Calculated properties

1. Lu$_2$MgO$_4$ (Fd$\bar{3}$m, no. 227): r²SCAN+U, scaled to measurement energy of Mn²⁺'s emission from r2SCAN+U 2.66 eV
2. FeNi$_{15}$Cu$_4$ (001) surface (P4/n, no. 85): r2SCAN work function 4.55 eV
3. Ba$_3$Lu$_3$IrO$_9$ (R3, no. 146): r2SCAN energy of formation -3.03 eV per atom
4. Ni$_2$Sn$_5$ (0001) surface (P$\bar{3}$m1, no. 164): the study of adsorption in HSE06 (starting from r²SCAN's structures) adsorption energy of H by HSE06 0.03 eV
5. CaAg$_5$Al$_7$ (Imm2, no. 44): r2SCAN net moment 0.00 μB per atom
6. Ba$_3$Cu$_2$ScInO$_5$Te$_2$ (103) surface (I4mm, no. 107): r2SCAN (remark: may be polar) surface energy 0.67 J/m²
7. Li$_2$PtGa (F$\bar{4}$3m, no. 216): r2SCAN volume 13.6 Å³ per atom [experimental value: volume 13.97 Å³/atom (diffraction)]
8. Hg$_3$As$_4$O$_{12}$I$_2$ (001) surface (P$\bar{1}$, no. 2): r²SCAN+rVV10 ionization potential 6.84 eV
9. GdCuHg$_{30}$Se$_8$S$_{24}$ (Cm, no. 8): r²SCAN+rVV10 density 7.55 g/cm³, energy above competing phases 60 meV/atom, cohesive energy 2.24 eV/atom
10. CdP$_2$O$_6$N$_2$H$_6$ (P2$_1$, no. 4): r²SCAN+D4 volume 9.6 Å³ per atom
11. ordered SnSb$_{0.5}$As$_{0.5}$ (R$\bar{3}$m, no. 166): r²SCAN+rVV10 energy of formation 0.04 eV per atom
12. α-PtO$_2$ (0001) surface (P$\bar{3}$m1, no. 164): r2SCAN ionization potential 7.21 eV
13. Li$_4$Ca$_3$Si$_2$N$_6$ (C2/c, no. 15): r2SCAN density 2.88 g/cm³, energy above competing phases 14 meV/atom, cohesive energy 4.52 eV/atom
14. ordered In$_{0.5}$Al$_{0.5}$Te (I4/mcm, no. 140): HSE06 computed least direct gap 0.38 eV, computed band gap with spin-orbit coupling 0.27 eV
15. Fe$_4$CoAs$_3$Se (Cm, no. 8): r2SCAN energy of formation -0.09 eV per atom
16. LuB$_3$C$_3$ (P$\bar{6}$2m, no. 189): HSE06 computed band gap 1.06 eV
17. KCu2BS3 (Pnma): HSE06+D3 computed least direct gap 2.83 eV, density 3.59 g/cm³, energy above competing phases 51 meV/atom
18. KNaGa2O4 (C2): HSE06 volume 14.1 Å³ per atom
19. Sc$_4$AsS$_4$ (R$\bar{3}$m, no. 166): r²SCAN+rVV10 density 3.47 g/cm³, cohesive energy 5.61 eV/atom, states at Fermi level 0.171 per eV per atom
20. Rb4MgF6 (R-3c): r²SCAN+rVV10 volume 18.3 Å³ per atom
21. Ba$_3$NiCu$_2$ (Cmcm, no. 63): r2SCAN bulk modulus 9 GPa
22. LiHf$_2$N$_3$ (P$\bar{3}$m1, no. 164), neutral V$_{N}$ defect: PBEsol change of the net moment by a vacancy 0.00 μB
23. Y4Al2O9 (P21/c): r2SCAN depth of the self-trapped hole's level 2.46 eV, hole self-trapping energy 0.98 eV
24. Zn$_2$GaAlAs$_2$S$_2$ (010) surface (Pm, no. 6): r2SCAN surface energy 0.81 J/m²
25. Sr2Ca6Y4Hf17Al5Te12 (I4/mmm): r2SCAN energy of formation -1.01 eV per atom
26. cubic Ag$_3$PO$_4$ (110) surface: r2SCAN (remark: may be polar) surface energy 0.65 J/m²
27. Mg4Fe7Cr(SO4)8F8 (P-1): r²SCAN+U shear modulus 36 GPa, Young's modulus 92 GPa
28. Li$_2$Mo$_2$Se$_3$ (001) surface (P$\bar{1}$, no. 2): r2SCAN (remark: perhaps lowered by a distortion) surface energy 0.46 J/m²
29. Ba$_4$Au$_2$Br (R$\bar{3}$m, no. 166): r²SCAN+rVV10 density 5.74 g/cm³, energy above competing phases 24 meV/atom, cohesive energy 3.55 eV/atom, states at Fermi level 0.74 per eV per atom
30. GaAl2Se3 (C2/m): r²SCAN+D4 volume 25.3 Å³ per atom
31. Li2MgSnSe4 (Aem2): r²SCAN+rVV10 bulk modulus 34 GPa
32. OsSbS (P2$_1$/c, no. 14): r²SCAN+rVV10 density 10.28 g/cm³, energy above competing phases -50 meV/atom, cohesive energy 5.11 eV/atom [experimental value: density 10.35 g/cm³ (arsenopyrite type, 298 K, X-ray density)]